Computed values

formula & space group & system & theory & remark & result & measured \\
\hline
Li2MgSe2 & P42/nmc & - & r²SCAN & - & electronic part of the relative permittivity at the r²SCAN level 4.19 & - \\
Ca2SnGeO6 & R3 & - & r²SCAN & - & E_form -2.46 eV/atom & - \\
CaGd2ThAs4 & R-3m & temperature: 300 & r2SCAN+rVV10 & - & four-phonon contribution to the total scattering rate of heat-carrying phonons at 300 K (BTE, r2SCAN) 5.5 %; phonon mean-free-path at a normalised accumulated thermal conductivity of 0.5 at 300 K (Peierls–Boltzmann equation, r²SCAN) 50.8 nm & - \\
K4Cu3O2(BO3) & P21/m & - & r2SCAN+U & - & mean sound velocity (Debye average) 2.24 km s⁻¹; max. P-wave velocity V_P over all directions 4.74 km s⁻¹; speed of the slowest acoustic mode in its slowest direction 1.62 km s⁻¹; acoustic impedance Z (polycrystal) 12.4 MRayl; Cahill–Watson–Pohl κ_L,min at T = 300 K 0.61 W/m·K & - \\
Mg5OS4 & P3m1 & - & r2SCAN+rVV10 & - & magnetization M 0.00 μB per atom & - \\
Mg5Al6O14 & P-1 & - & r²SCAN & - & crystal density 3.61 g/cm³; E_compound − E_competing phases 50 meV per atom; atomization energy per atom 5.95 eV/atom & - \\
pseudowollastonite-type SrGeO3 & C2/c & - & r2SCAN, without spin-orbit coupling, over all directions & - & effective mass of electrons 0.46 m₀ & - \\
ScAsS3 & P21/m & - & HSE & - & calculated E_g 1.44 eV & - \\
FeO & C2/c & - & r2SCAN+U & - & crystal density 5.79 g/cm³; E_compound − E_competing phases 10 meV per atom & FeO (wüstite, NaCl type, Fm-3m): density 5.7 g/cm³ (iron-deficient Fe1-xO) \\
SrO2 & I4/mmm & gap: G0W0 & G0W0 from r2SCAN & - & minimum vertical gap from one-shot GW before the excitonic correction 5.91 eV & - \\
Ti2Mo2C3 & R-3m & - & r²SCAN & - & average volume per atom 11.1 Å³/atom & - \\
Ti2W3Re2Os & R-3m & - & r²SCAN & - & E_form -0.34 eV/atom & - \\
BiNOF6 & P-1 & - & r2SCAN+rVV10 & - & crystal density 4.64 g/cm³; E_compound − E_competing phases -37 meV per atom; atomization energy per atom 3.31 eV/atom & - \\
LiCu & Pm-3m & - & r²SCAN & - & average volume per atom 12.4 Å³/atom & - \\
KNaCuAsO4 & I-4 & - & DD-RSH-CAM with spin-orbit coupling & - & calculated E_g 4.78 eV & - \\
BaY2ZrTe6 & P-31m & - & r²SCAN & - & average volume per atom 41.2 Å³/atom & - \\
ScGeSe & P4/nmm & - & GGA-PBEsol & - & bulk modulus B 85 GPa & - \\
PoSe3 & P-3m1 & - & optB86b-vdW & - & average volume per atom 27.4 Å³/atom & - \\
CuTeSeI & P21/c & - & r2SCAN+rVV10 & - & crystal density 5.65 g/cm³; E_compound − E_competing phases -20 meV per atom; atomization energy per atom 2.86 eV/atom & - \\
CsBa2Ir (010) & Cmcm & - & r2SCAN+rVV10 & - & specific surface energy 0.15 J/m2 & - \\
Cu6GeAs & Fm-3m & - & r²SCAN & - & crystal density 8.71 g/cm³; E_compound − E_competing phases 61 meV per atom; atomization energy per atom 3.72 eV/atom; electronic density of states at the Fermi level N(E_F) 0.30 per eV per atom & - \\
Sc3GeO & Pm-3m & - & r²SCAN & - & crystal density 4.60 g/cm³; E_compound − E_competing phases 166 meV per atom; atomization energy per atom 5.37 eV/atom; electronic density of states at the Fermi level N(E_F) 0.92 per eV per atom & - \\
ordered Mg0.5Hg0.25Zn0.25Te & I-4 & - & r2SCAN+rVV10 & - & crystal density 5.30 g/cm³; E_compound − E_competing phases 16 meV per atom; atomization energy per atom 2.68 eV/atom & - \\
HgGe3Si4As2 & C2 & - & r2SCAN+rVV10 & - & average volume per atom 22.1 Å³/atom & - \\
ZnBeS2 & Pmc21 & - & r²SCAN & - & E_form -1.08 eV/atom & - \\
Ba10Mg2Al2OsTa2W3O30 & Immm & - & r2SCAN+U & - & magnetization M 0.00 μB per atom & - \\
Ho2Ni3Si5 & Ibam & - & r²SCAN & 4f moments left out & magnetization M 0.00 μB per atom & - \\
NaCl-type InTe (111) & - & - & r2SCAN+rVV10 & - & specific surface energy 0.40 J/m2 & - \\
ThSi2-type BaGe2 & - & - & r²SCAN & - & average volume per atom 28.2 Å³/atom & volume 27.76 Å³/atom (diffraction) \\
Tl8YBi7O16 & P2 & - & r²SCAN & - & bulk modulus B 18 GPa & - \\
ordered Cd0.6Zn0.4Te0.2Se0.8 & Imm2 & - & HSE & - & electron complexity factor (HSE06) 0.9; m_e* (HSE06, lightest direction) 0.12 m₀; HSE06 electron effective mass along the heaviest direction 0.12 m₀; minimum vertical separation between the two lowest conduction bands near the CBM (HSE06) 1.85 eV; assured Fermi surface complexity factor for electrons from HSE06 0.9; assured DOS mass m_d* for electrons from HSE06 0.12 m₀ & - \\
AlSb (210) & Pa-3 & - & r2SCAN+rVV10 & - & specific surface energy 0.72 J/m2 & - \\